Calculated properties

According to r2SCAN+D4, monoclinic double perovskite Sr2YNbO6 has an ε_s of 29.9. Measurements on it find a static permittivity of 32 (ceramic, microwave frequency).
At the r2SCAN0 level, rutile TiO2 in P42/mnm shows an ε_∞ of 5.64. Experimentally, it has an electronic permittivity of 7.33 (rutile, low temperature).
According to GGA-PBEsol, Ni3Ti-type TiPd3 has a ΔH_f of -0.69 eV/atom. Experimentally, TiPd3 (P63/mmc) has a formation enthalpy of -260 kJ/mol, or -0.6737 eV/atom (powder, direct synthesis calorimetry).
At the r2SCANh level, EuSe2 in I4/mcm shows a calculated E_g (direct) of 1.07 eV.
According to HSE06+D3, EuWO4 in I4_1/a (remark: D3 may have made this false) has an ε_s of 9.4. Experiment gives it a static permittivity of 7.3 (scheelite type, at 450 kHz).
At the r2SCAN+rVV10 with independent particles and G0W0's gap level, α-GeSe in Pnma (on the r2SCAN+rVV10 structure) shows an ε_∞ of 11.9.
According to r²SCAN, fluorite CdF2 in Fm-3m has a c44 of 24.2 GPa and a c66 of 24.2 GPa. When it is measured, the C44 is 21.75 GPa.
At the optB88-vdW level, rock-salt BaS in Fm-3m shows an average volume per atom of 32.6 A^3/atom. As measured, it has a volume of 32.58 Å³/atom (diffraction).